DFT results

ordered PtS₀.₅Se₁.₅, Se-site P (site 2 of 2) in a sheet, on 1 of 12 sublattice sites by HSE06 (remark: doubtful) → electron work function 5.61 eV
Cd₃HgSe₂S₂ in Amm2 by WC → electron effective mass 0.05 mₑ
BaLa2O2 in I4/mmm by r²SCAN → calculated bandgap 0.00 eV
BiTaO₄ in Pnc2, Bi-site Sn, on 1 of 4 sublattice sites by PBEsol → substitutional energy 0.41 eV
Ga₅AlAs₄Sb₂ in P3m1, Sb-site Si (next to 4 Ga), on 1 of 8 sublattice sites by r²SCAN+D3(BJ)-ATM+SOC (remark: doubtful: it includes the strain energy of another functional's geometry) → substitutional energy 0.40 eV
Ti3Nb2Al2 in R-3m, (0001) surface, 6.7 Å film by PBEsol → γ_surf 2.55 J/m2
TaIr in Pmma, Ir-site Nb (site 1 of 2), on 1 of 12 sublattice sites by HSE06 → N(E) within ~0.4 eV of EF 0.592 states/eV per atom
Ti2VMoC4 in R3m, Mn substituting for V, 1 in 4 by HISS → N(E) within ~0.4 eV of EF 0.179 states/eV per atom, spin polarization near EF 8.69 %, largest on-site spin moment 3.233 Bohr magnetons
Hf₂Mn₃Ga in P6₃/mmc, (101̄0) surface plane, 4.2-Å-thick slab by HSEsol → net spin moment 1.74 μB/atom
Y₃GaSe₂ in Immm, (010) surface plane, 8.6-Å-thick slab by HSEsol → calculated bandgap 0.00 eV
In₆GaSb₇ in P1, neutral Sb on the In site (site 5 of 6), 28-atom simulation cell, with respect to the elemental phases by TM (remark: doubtful: it includes the strain energy of another functional's geometry) → defect formation enthalpy ΔHf 1.36 eV
YbNi2Ge2 in I4/mmm, (100) surface, 4.0 Å film by HSE06 → electron work function 4.08 eV
TaVWSi₆ in Fmm2 by r²SCAN → mean atomic volume 13.5 Å³/atom
ordered Si₀.₅Ge₀.₂₅Sn₀.₂₅ in P3̄m1, neutral missing Si atom (next to 3 Ge and 1 Si), 32-atom simulation cell, with respect to the elemental phases by PET-OMat-S (machine-learned potential) → defect formation enthalpy ΔHf 2.45 eV
CrFeCo₂ in P4/mmm, neutral Co on the Cr site, supercell size: 32 atoms by r²SCAN (remark: doubtful: the run may have ended in a false, metastable or unconverged electronic or spin state) → N(E) within ~0.4 eV of EF 1.070 states/eV per atom, spin polarization near EF -19.91 %, net μ_spin per cell 45.12 Bohr magnetons, largest on-site spin moment 3.111 Bohr magnetons
Sc₂CoAl₃ in P6₃/mmc, neutral Al on the Co site, 36-atom simulation cell, with respect to the elemental phases by PET-OMat-S (machine-learned potential) → defect formation enthalpy ΔHf 0.50 eV
Nb₃B₄ in Immm by PET-OMat-S (machine-learned potential) → mean atomic volume 10.6 Å³/atom; vs experimental value: volume = 10.97 Å³/atom (diffraction)
Pt₅PdGe₂Si in Amm2, (010) surface plane, 11.4-Å-thick slab by r²SCAN+D3(BJ) (remark: doubtful: it includes the strain energy of another functional's geometry) → γ_surf 1.81 J/m2
Ag₂CuAl in P4mm by PET-MAD-S 1.6 (machine-learned potential) (remark: doubtful: it relaxed to a cell whose proportions differ from the given one's by over 8%) → G_Hill 32.70 GPa, VRH-averaged elastic modulus E 88.21 GPa, elastic modulus C11 140.7 GPa, elastic modulus C12 70.37 GPa, elastic modulus C13 91.73 GPa, elastic modulus C33 98.05 GPa
monoclinic TaTe₂ in C2/m by LDA → N(E) within ~0.4 eV of EF 0.400 states/eV per atom
La2Pt4GaAl3 in P-4m2 by r²SCAN → N(E) within ~0.4 eV of EF 0.652 states/eV per atom
Mg2Zn8Se8TeS in C2 by rev-vdW-DF2 (remark: doubtful: it includes the strain energy of another functional's geometry) → enthalpy of mixing ΔH_mix from the Imm2 end members MgZn₄Se₄Te and MgZn₄Se₄S 0.818 meV per atom
Mg₂CdZn₅O₈ in P3m1, neutral Cd on the Zn site (site 3 of 5), 64-atom simulation cell, with respect to the elemental phases by LDA (remark: doubtful: it includes the strain energy of another functional's geometry) → defect formation enthalpy ΔHf 1.03 eV
RuSn₄ in Ccce, (110) surface plane, 11.0-Å-thick slab by PBEsol → γ_surf 0.88 J/m2
ZrInAl₂ in I4̄m2, (100) surface plane, 6.0-Å-thick slab by HSE06 (remark: doubtful) → N(E) within ~0.2 eV of EF 0.461 states/eV per atom
Fe5Co2 in R-3m by PBEsol → lattice constant a 3.965 Å, lattice constant c 16.99 Å, density ρ 8.550 g/cm3, average nearest-neighbor distance ⟨dNN⟩ 2.420 Å, minimum interatomic distance 2.417 Å
Sc₂Cu₂Sn in P4/mbm, (101) surface plane, 9.3-Å-thick slab by LDA → electron work function 3.19 eV
LaYNiCu in F-43m by PET-OMat-S (machine-learned potential) → lowest Γ-point phonon frequency excluding acoustic modes (imaginary reported as negative) 50.88 cm⁻¹
ZnSeF in C2 by LDA (remark: doubtful: it includes the strain energy of another functional's geometry) → ΔEf -1.30 eV/atom
PtNiAl₂ in I4̄m2, Pt-site Ag, on 1 of 9 sublattice sites by TM → N(E) within ~0.4 eV of EF 0.250 states/eV per atom
MnIrCoAl in F4̄3m, (110) surface plane, 4.1-Å-thick slab by SevenNet-0 (machine-learned potential) → γ_surf 2.01 J/m2
Sc₂Hf₃NbN₆ in C2/m, N-site S (site 1 of 2), on 1 of 18 sublattice sites by MACE-MPA-0 (machine-learned potential) → substitutional energy 2.08 eV